First-principles data

According to r2SCAN, Sb at the Sn position (SbSn) (site 1 of 2) in ordered Na0.5Li0.5SnBr3 [R3, rhombohedral] (1 in every 6 substituted) has a theoretical widest band gap in the vicinity of the Fermi level of 1.951 eV and a theoretical E_gap (HOMO-LUMO) of 0.000 eV.
In experiments on Cu2GaAlTe4 (alloy, I-42d), the band gap is 1.65 eV (film, optical absorption). According to HISS, Mn substituting for Cu in Cu2GaAlTe4 [I-42m] (1 in 8) (remark: doubtful: the moment doesn't fit the electron count, so bands are partly filled on this k-mesh) has a theoretical widest band gap in the vicinity of the Fermi level of 1.269 eV, a theoretical E_gap (HOMO-LUMO) of 0.000 eV, a M_tot per cell of 4.75 μ_B and a maximum local spin moment of 4.636 μ_B.
According to r2SCAN+SOC, a (100) slab of GaAg2BaGe [P4/nmm, tetragonal] (9.1 Å thick layer) has a vacuum work function of 3.55 eV.
When RbCaF3 (perovskite, Pm-3m) is measured, the band gap is 10.8 eV (impurity luminescence excitation spectrum). At the HSE06 level, rubidium calcium fluoride (RbCaF3) [P4/mbm, tetragonal] shows a theoretical VBM–CBM gap of 8.64 eV.
At the PET-MAD-S 1.6 (machine-learned potential) level, the (001) surface of Li3Ba2NbN4 [C2/c] (4.8 Å film) shows a γ_surf of 0.83 J/m2.
According to PBEsol, a (001) slab of SnCr4S8 [F-43m, cubic] (15.0 Å thick layer) has a net magnetic moment μ of 0.87 μ_B/atom.
According to r2SCAN, a neutral Sc vacancy (VSc) in MoScO4F [C2/m, monoclinic] (28 atoms per supercell, pure elements as reference) (remark: doubtful: the cell isn't fully relaxed) has a formation enthalpy of 17.32 eV.
According to r2SCAN, a neutral Ni vacancy (VNi) in Cu3Au4Ni [Pmmm, orthorhombic] (32-atom supercell) has an average DOS within approximately ±0.4 eV of the Fermi level of 0.400 states/eV per atom.